Gd₅YAg₄Al₂ in I4/mmm was studied in SevenNet-0 (machine-learned potential), where its incompressibility equals 60 GPa.
Within DFT-PBEsol, In₃Al₂As₄Sb in R3m is found to have a lowest zone-center optical phonon frequency (negative if imaginary) of 28.46 cm-1.
magnesium orthogermanate in I4̄2m was studied in OFR2, where its average electron effective mass equals 0.39 mₑ.
Within TM, HfCoCuSi₂ in I4̄m2 is found to have a DOS near EF (about ±0.2 eV) of 0.651 states/eV per atom.
Ga₂Se₂Te in I4₁md (under biaxial strain of +3% in the (100) plane) was studied in DFT-PBEsol, where its lowest zone-center optical phonon frequency (negative if imaginary) equals 33.35 cm-1, its ⟨ε∞⟩ equals 7.013 and its long-wavelength index of refraction (isotropic average) equals 2.648.
Within DFT (LDA), ZrAg₅O₃ in P31m is found to have a volume per atom of 14.2 Å³/atom.
Ta₂Nb in I4/mmm was studied in DFT-r2SCAN, where its ab-plane ρ × λ equals 4.237 10⁻¹⁶ Ω m² and its out-of-plane (c-axis) ρλ product equals 5.513 10⁻¹⁶ Ω m².
InP in P42/mnm was studied in DFT-r2SCAN (remark: without LO-TO splitting), where its highest optical phonon frequency at Γ equals 348 cm-1. When InP (zinc blende, F-43m) is measured, the highest zone-centre phonon is 305 cm⁻¹ (single crystal, 300 K, Raman scattering).
Within B3PW91, PdSiS₃ in C2/m is found to have a computed E_gap of 2.69 eV.
Within r2SCAN+rVV10, InGa₆P₄Sb₃ in Cm is found to have a computed E_gap of 0.38 eV.
Within DFT-PBEsol, BNbO₄ in I4₁/amd (remark: without LO-TO splitting) is found to have a highest optical phonon frequency at Γ of 972 cm-1.
Within DFT-r2SCAN, Zr₂VB₄ in Immm is found to have a volume per atom of 11.0 Å³/atom.
Within rev-vdW-DF2, MoPt2-type VPt₂ in Immm (under biaxial strain of -1.5% in the (010) plane) is found to have a volume per atom of 14.3 Å³/atom. In experiments on unstrained VPt2 (Immm), the volume is 14.39 Å³/atom (diffraction).
Hf3TiC2N2 in Cmmm was studied in DFT-r2SCAN, where its intrinsic resistivity at 300 K equals 18.7 uOhm cm.
LaAuZn in P6̄m2 was studied in WC, where its heat of formation equals -0.65 eV atom⁻¹.
Within r2SCAN+SOC, Ir₆SiGe in I4̄2m (+2.25% [001] uniaxial strain) is found to have a DOS near EF (about ±0.2 eV) of 0.535 states/eV per atom, a total energy per atom referenced to zero strain of 7.797 meV atom⁻¹ and a tension-positive uniaxial stress of 7.881 GPa.